In2Ga2SSe3 in P3m1, Pb substituting for In (site 1 of 2), 25% Pb by PBE+D3(BJ) → lattice constant a 3.846 Å, lattice constant c 16.21 Å, mean distance from the doped site to its 4 nearest neighbours 2.944 Å, change in volume per atom -0.613 %
InTi in P4/mmm by DFT (PBEsol) → volume 18 Å³ per atom
TaZr<sub>2</sub>C<sub>2</sub>N(001) surface in I4/mmm, film thickness 13.7 Å by r2SCAN meta-GGA → surface energy 1.8 J/m²
Sr2HfTiO6 in I4/m, Bi substituting for Hf, 1 in 4 by DFT (PBE) (remark: doubtful) → net spin moment of the cell 0.111 μB, largest spin moment on one atom 0.039 μB
tetragonal TiSrO<sub>3</sub>(100) surface in I4/mcm, film thickness 8.2 Å by rigid-ion Morse (force field) (remark: doubtful) → surface energy 1.6 J/m²
TiCoO<sub>3</sub> in R-3 by DFT (PBE) → volume 10 Å³ per atom [lab value: volume 10.27 Å³/atom (diffraction)]
WZrC<sub>2</sub>(11-20) surface in P-6m2, film thickness 4.6 Å by DFT (PBEsol) → density of states within about 0.2 eV of the Fermi level 0.719 states/eV per atom
tetragonal LaC<sub>2</sub>(001) surface, film thickness 9.8 Å by r2SCAN meta-GGA → work function 4.0 eV